compound, symmetry, case, experiment, theory, result
orthorhombic TiAcRbO4, P212121, -, -, r2SCAN meta-GGA, self-trapping energy of the electron polaron 1.05 eV; self-trapped electron level depth 2.34 eV; Ti-site electron polaron level below the conduction band edge 2.34 eV
copper bound at the aluminum site in silica of chabazite topology with 0 Ge, -, -, -, PBE-D3, E_b(CO2) 37.4 kJ mol⁻¹; mass density 1.60 g/cm^3; diameter of the largest free sphere (D_f) 3.2 Å
tetragonal Ir4Ru2P3, I-4m2, -, -, r2SCAN meta-GGA, computed bandgap 0.00 eV
monoclinic Na3CsO2, C2/m, -, -, r2SCAN meta-GGA, ΔH_f -1.24 eV atom⁻¹
Ra2BaZrO5, P4/nmm, -, -, r2SCAN meta-GGA, average volume per atom 18.9 Å³/atom
Ni2Pt3Be3, P4/mmm, -, -, DFT (PBE), mass density 13.36 g/cm^3; E_hull (compound itself excluded from the hull) 104 meV atom⁻¹; cohesion energy 5.11 eV atom⁻¹; total density of states (TDOS) at E_F 0.44 per eV per atom
tetragonal LaCa4O5, I4/m, (310) slab, -, r2SCAN meta-GGA, work function φ 2.92 eV
hexagonal silver(I) iodide, P63/mmc, -, -, r2SCAN+rVV10, net magnetization 0.00 Bohr magnetons per atom
tetragonal AlIr2Si, I4/mmm, -, -, r2SCAN meta-GGA, ΔH_f -0.61 eV atom⁻¹
SrHfO3, Pnma, -, "SrHfO3 (Pnma): band gap 6.1 eV (film, spectroscopic ellipsometry)", HSE06 hybrid DFT, computed direct band gap 5.85 eV
Tl2BiCu3Se4, P-1, -, -, HSE06 hybrid DFT, computed direct band gap 0.87 eV
MgNiO3, R-3, -, -, r2SCAN+U, net magnetization 0.00 Bohr magnetons per atom